GFN1-xTB (tight binding) predicts that CuPt-ordered InGaP2 (space group R3m) (+1% uniaxial strain along [0001]) has a strain energy of 0.844 meV/atom and a uniaxial tensile stress (negative in compression) of 1.126 GPa.
r2SCAN meta-GGA predicts that HfSi5N8 (space group Pm) (remark: doubtful) has a formation enthalpy of -1.29 eV/atom.
Stillinger-Weber (force field) gives CdZn3SeTe3 (space group P3m1) a second-order elastic constant C44 of 21.32 GPa, a VRH Poisson's ratio of 0.318, a polycrystalline longitudinal sound velocity of 3.813 km s⁻¹, a transverse sound velocity v_t of the polycrystalline aggregate of 1.968 km s⁻¹ and a Θ_D (elastic) of 215.8 K.
When NiSi (Pnma) is measured, the formation enthalpy is -86.1 kJ/mol, or -0.446 eV/atom (298 K). PW91 gives B31 NiSi a formation enthalpy of -0.49 eV/atom.
r2SCAN meta-GGA predicts that HfTaTi2O8 (space group Pmmm) (+1% (001) biaxial strain) has a lattice constant a of 3.107 angstrom, a b-axis length of 6.694 angstrom, a c-axis length of 6.673 angstrom, a D_calc of 6.977 g/cm^3, a mean nearest-neighbour (NN) spacing of 2.008 angstrom and a shortest Ti–X distance (X in the first shell) of 2.002 angstrom.
DFT (PBE) gives Nb2Mo2Se3Te5 (space group P3m1) (remark: doubtful: it includes the strain energy of another functional's geometry) a formation enthalpy of -0.45 eV/atom.
DFT (PBE) predicts that Y4ZrNi25 (space group Cmmm) has a lattice constant a of 4.844 angstrom, a b-axis length of 41.91 angstrom and a c-axis length of 3.950 angstrom.
LAK predicts that Ge2ZrSnO6 (space group Amm2) (remark: doubtful: it includes the strain energy of another functional's geometry) has a formation enthalpy of -1.93 eV/atom.
In experiments on PdSn4 (Ccce), the formation enthalpy is -0.2798 eV/atom. SevenNet-0 (machine-learned potential) gives PdSn4 (space group Ccce) a formation enthalpy of -0.26 eV/atom.
DFT (PBEsol) gives Li4MnCo3O8 (space group R-3m) (biaxially strained by -3% in the (0001) plane, cell otherwise fixed) a magnetization M of 0.13 Bohr magnetons per atom.
DFT (PBE) gives Mg3PAs (space group Cmme) (-1% biaxial strain in the (100) plane) a calculated lowest direct band-gap energy E_dir of 0.751 eV.
optB86b-vdW gives InAl7 (space group P4/mmm) a D(E) averaged from about 0.2 eV below to about 0.2 eV above E_F of 0.385 states/eV per atom.